tetragonal Cs2AgUBr6 [I4/m, tetragonal] was studied in r²SCAN+rVV10, where its volume equals 36.2 Å³ per atom.
Within r2SCAN, Li2CaGeO4 [I-42m] is found to have a volume of 10.8 Å³ per atom. Measurements on Li2CaGeO4 (I-42m) find a volume of 10.89 Å³/atom (diffraction).
tetragonal NaAgSnTe2 [P4/nmm, tetragonal] was studied in r²SCAN+rVV10, where its volume equals 28.0 Å³ per atom.
Within r2SCAN, monoclinic AgAu2Zn2 [C2/m, monoclinic] is found to have a volume of 16.0 Å³ per atom.
Within r2SCAN, β-MoGe2 [I4/mmm, tetragonal] is found to have a volume of 15.1 Å³ per atom. When MoGe2 (Pnma) is measured, the volume is 15.65 Å³/atom (diffraction).
hexagonal CdAs2O6 [P63/mcm, hexagonal] was studied in r²SCAN+rVV10, where its volume equals 11.1 Å³ per atom. In experiments on CdAs2O6 (P-31m), the volume is 10.91 Å³/atom (293 K, diffraction).
triclinic W7PoO24 [P-1, triclinic] was studied in r²SCAN+U, where its volume equals 13.1 Å³ per atom.
monoclinic La2CuNiO6 [C2/m, monoclinic] was studied in r2SCAN, where its volume equals 11.3 Å³ per atom.
YNi4Sb2 [I4/mcm] was studied in r2SCAN, where its volume equals 15.9 Å³ per atom.
rhombohedral CdMnO2 [R-3m, rhombohedral] was studied in r²SCAN+U, where its volume equals 12.0 Å³ per atom.
Within r2SCAN, hexagonal GaTaN2 [P63/mmc, hexagonal] is found to have a volume of 10.0 Å³ per atom.
Within r2SCAN, monoclinic BaIn4O7 [C2/c, monoclinic] is found to have a volume of 18.8 Å³ per atom.
Within r²SCANh, cubic ZnBe3Te4 [P-43m, cubic] is found to have a volume of 24.0 Å³ per atom.
tetragonal ScZrN2 [P4/mmm, tetragonal] was studied in r2SCAN, where its volume equals 11.7 Å³ per atom.
Within r2SCAN, orthorhombic CuPtO2 [Pmna, orthorhombic] is found to have a volume of 11.8 Å³ per atom.
Within r²SCAN+rVV10, rhombohedral W19S36 [R3, rhombohedral] is found to have a volume of 18.4 Å³ per atom.
Within HSE06, hexagonal Ca6SnO8 [P63/mmc, hexagonal] is found to have a volume of 14.4 Å³ per atom.
Within r2SCAN, NaZn3GaSe5 [P212121] is found to have a volume of 23.0 Å³ per atom.
Within r2SCAN, monoclinic MgAl6O10 [Cm, monoclinic] is found to have a volume of 9.3 Å³ per atom.
spinel AlV2O4 [Fd-3m, cubic] was studied in r2SCAN, where its volume equals 10.0 Å³ per atom. In experiments on AlV2O4 (Fd-3m), the volume is 9.82 Å³/atom (diffraction).
Within r²SCAN+U, monoclinic NiMnSi2O6 [P21/c, monoclinic] is found to have a volume of 10.7 Å³ per atom.
Within r²SCAN+rVV10, CuIn5S8 [F-43m] is found to have a volume of 21.8 Å³ per atom.
Within r²SCAN+rVV10, orthorhombic RbGeCl3 [Pna21, orthorhombic] is found to have a volume of 30.0 Å³ per atom. Experiment gives RbGeCl3 (P21/m) a volume of 30.86 Å³/atom (diffraction).
Within r2SCAN, SrGa6Al6O19 [P63mc] is found to have a volume of 9.8 Å³ per atom.
BaSr2Nb6F20 [C2/c] was studied in PBEsol, where its volume equals 16.4 Å³ per atom.
Within r²SCAN+rVV10, monoclinic RbLa4InTe4 [C2/m, monoclinic] is found to have a volume of 36.8 Å³ per atom.
cubic CsAg [Fm-3m, cubic] was studied in r²SCAN+rVV10, where its volume equals 51.7 Å³ per atom.
tetragonal ThSb3N [P4/nmm, tetragonal] was studied in r²SCAN+rVV10, where its volume equals 25.4 Å³ per atom.
Within r²SCAN+rVV10, rhombohedral LiSrSc2Zn6 [R3m, rhombohedral] is found to have a volume of 19.1 Å³ per atom.
Within r2SCAN, Zn16Sn8Si8P31H [P1] is found to have a volume of 20.7 Å³ per atom.
NaAu3TiTe4 [P-43m] was studied in r²SCAN+rVV10, where its volume equals 29.6 Å³ per atom.
monoclinic BiSc3Ti5O16 [C2/m, monoclinic] (non-spin-polarized) was studied in r2SCAN, where its volume equals 12.8 Å³ per atom.